First-principles data

Formula; Space group; Method; Remark; Result; experimental value
CdO; P6_3mc; r2SCAN; without LO-TO splitting; highest phonon wavenumber at q = 0 (without LO–TO splitting) 464 cm⁻¹; CdO (rocksalt, Fm-3m): highest zone-centre phonon 262 cm⁻¹ (infrared measurements)
Hf5InPt4; C2/m; HSEsol; -; calculated band gap 0.00 eV; -
Cu3PSe4; P-43m; SG4; -; E_f -0.09 eV per atom; -
Cd3WN4; I-42m; r2SCAN; without LO-TO splitting; highest phonon wavenumber at q = 0 (without LO–TO splitting) 885 cm⁻¹; -